First-principles data

crystal & symmetry & case & lab value & method & remark & result \\
\hline
InTe3 & R3m & - & - & GGA-PBEsol & - & DOS near EF (about ±0.2 eV) 0.611 states/eV per atom; average vF 5.674 10⁵ m/s \\
LiAgTa2O6 & R32 & -1.5% biaxial strain parallel to (0001) & - & HSE06@PBE & - & calculated Eg 3.9 eV \\
LaSc2S4I & P4/mmm & - & - & r²SCAN & - & bulk modulus B0 54 GPa \\
Ca2CdGe & Fmmm & - & - & PBE+D3 & - & cell volume per atom 25 Å^3/atom \\
HfSiC2 & P3m1 & - & - & PET-MAD-S 1.6 (machine-learned potential) & - & C44 52.29 GPa; ν_VRH 0.286 \\
HfTi3Si3Ge & Pm & +1.6% biaxial strain parallel to (010) & - & GGA-PBEsol & - & DOS near EF (about ±0.2 eV) 0.319 states/eV per atom; energy relative to the unstrained structure 5.968 meV per atom; ⟨σ∥⟩ (tension positive) 4.074 GPa \\
HfZr2S6 & P-3m1 & +0.75% [1-100]/[11-20] shear strain & - & rev-vdW-DF2 & doubtful & CBM effective mass 0.59 m_0 \\
Sc2PbSnO6 & P4/mmm & - & - & GGA-PBEsol & - & cell volume per atom 14 Å^3/atom \\
ordered Ta0.5Nb0.5O2 & P21/c & uniaxial strain ε = -3% along [100] & - & r²SCAN & - & largest O–ligand distance in the first coordination shell 2.097 Å; average transverse strain 1.059 % \\
ordered Ga0.5Al0.5P & P3m1 & - & - & GGA-PBE & - & hole eff. mass (directional harmonic avg.) 0.315 m_0 \\
Nb2VN3 & P-3m1 & at 3 GPa & - & PET-MAD-S 1.6 (machine-learned potential) & - & cell volume per atom 10 Å^3/atom \\
Ca2Si & P63/mmc & - & Ca2Si (PbCl2 type, Pnma): density 2.17 g/cm³ & GGA-PBEsol & - & density 2.380 g/cc; average nearest-neighbor distance ⟨dNN⟩ 3.068 Å; lattice parameter along the a axis 5.044 Å; c 6.856 Å; average nearest-neighbor distance at the 3-coordinate Si site 2.912 Å \\
rhombohedral Ni3Se2 & - & - & volume 15.21 Å³/atom (diffraction) & CHGNet 0.3.0 (machine-learned potential) & - & cell volume per atom 15 Å^3/atom \\
In3PSb2 & I-4m2 & - & - & MACE-MPA-0 (machine-learned potential) & - & C44 26.27 GPa \\
Pb2ZrTiO6 & P4/mmm & at 9 GPa & - & mBJ & doubtful & CBM effective mass 0.99 m_0 \\
KLaHf2O6 & P4/mmm & - & - & GGA-PBE & - & bulk modulus B0 162 GPa \\
cooperite (PtS) & - & -0.75% biaxial strain parallel to (001) & - & GGA-PBEsol & without LO-TO splitting & highest phonon wavenumber at q = 0 (without LO–TO splitting) 477 1/cm \\
CrMnB4 & Pmmm & - & - & PET-OMat-S (machine-learned potential) & not the ground state & G_Hill 166.1 GPa; polycrystalline Young's modulus (Hill) 407.3 GPa; frequency of the highest optical mode at Γ in the computed cell 896.4 1/cm \\
ZrReS4 & P-6m2 & +1% biaxial strain parallel to (0001) & - & r2SCAN+SOC & - & DOS near EF (about ±0.2 eV) 0.517 states/eV per atom \\
Zr3GeO8 & Amm2 & - & - & GGA-PBE & - & calculated Eg 2.6 eV \\
ordered NiGe0.25Si0.75 & Pm & - & - & optB88-vdW & doubtful: it includes the strain energy of another functional's geometry & enthalpy of formation -0.3 eV/atom \\
ordered Cd0.5Zn0.5Te & P3m1 & - & - & GGA-PBEsol & - & lattice parameter along the a axis 4.419 Å; c 21.98 Å; density 5.802 g/cc; average nearest-neighbor distance ⟨dNN⟩ 2.696 Å \\
Na2MnCoAs2 & P-4m2 & - & - & MACE-MPA-0 (machine-learned potential) & without LO-TO splitting & highest phonon wavenumber at q = 0 (without LO–TO splitting) 223 1/cm \\
InI & Cmcm & - & - & MACE-MPA-0 (machine-learned potential) & - & G_Hill 5.58 GPa; polycrystalline Young's modulus (Hill) 14.33 GPa \\
Sc2GaN3 & P-3m1 & - & - & SevenNet-0 (machine-learned potential) & - & G_Hill 88.75 GPa; polycrystalline Young's modulus (Hill) 232.7 GPa; C11 339.7 GPa; C12 157.5 GPa; C13 124.3 GPa; C33 355.6 GPa \\
ThTi2O6 & C2/c & uniaxial strain ε = +1% along [010] & unstrained ThTi2O6 (C2/c): volume 12.11 Å³/atom (diffraction) & PET-MAD-S 1.6 (machine-learned potential) & - & cell volume per atom 12 Å^3/atom \\
LiTi2VF11 & C2/m & - & - & PBE+U & - & lattice parameter along the a axis 8.683 Å; lattice constant b 6.501 Å; c 7.535 Å; conventional unit-cell parameter β 116.5 deg \\
ordered Sn0.25Ge0.75 & P-4m2 & biaxially strained by +2% in the (100) plane, cell otherwise fixed & - & PET-OMAD-S (machine-learned potential) & - & lowest zone-centre optic mode frequency (negative when imaginary) 58.53 1/cm \\
InCrV2O8 & C2/m & - & - & GGA-PBEsol & - & largest local spin magnetic moment μ_spin 2.634 μB \\
WMoS3Se & P3m1 & +1.5% biaxial strain parallel to (0001) & - & GW (G₀W₀@PBE) & - & calculated Eg 1.2 eV \\
LaPt5 & P6/mmm & uniaxial strain ε = +1.6% along [1-100] & - & rSCAN & doubtful & DOS near EF (about ±0.2 eV) 0.704 states/eV per atom \\
Rh2S3 & R-3c & at 1.5 GPa & Rh2S3 (Pbcn) at ambient pressure: volume 15.54 Å³/atom (diffraction) & MACE-MPA-0 (machine-learned potential) & - & cell volume per atom 17 Å^3/atom \\